famatinite Cu3SbS4 [I-42m] / HSEsol / volume per atom 19 Å³/atom [observed: volume 19.55 Å³/atom (diffraction)]
MgAg₂SnS₄ [P-42m] / PET-OMAD-S (machine-learned potential) (remark: without LO-TO splitting) / highest optical phonon frequency at Γ 339 cm-1
Sr₃W₂O₉ [R-3m] / r2SCAN meta-GGA (remark: doubtful) / harmonic average of the effective mass of holes over crystal directions 1.494 m_0
SrAgZnSi₂ [I-4m2] / DFT (PBEsol) / elastic modulus C33 153.5 GPa / elastic modulus C44 62.80 GPa / unscreened plasma energy averaged over polarisation directions 4.763 eV / in-plane Drude plasma frequency 4.964 eV / intraband plasma energy for polarisation parallel to the c axis 4.334 eV / direction-averaged resistivity scaling figure of merit (ρ0λ) 18.54 10⁻¹⁶ Ω m²
LaPdNi4 [Cmmm] / r2SCAN meta-GGA / lattice parameter along the a axis 4.870 Å / b-axis lattice constant 9.164 Å / c-axis lattice parameter 4.002 Å / density 8.926 g/cm^3 / mean nearest-neighbour distance 2.514 Å
Mg₂CdZnO₄ [R-3m] / DFT (PBEsol) / formation enthalpy -2.0 eV/atom
Nb₂Pd [P4/nmm] / r2SCAN meta-GGA (remark: without LO-TO splitting) / highest optical phonon frequency at Γ 241 cm-1
NaLiZnGeSe4 [Pc] / DFT (PBEsol) / bulk modulus 33 GPa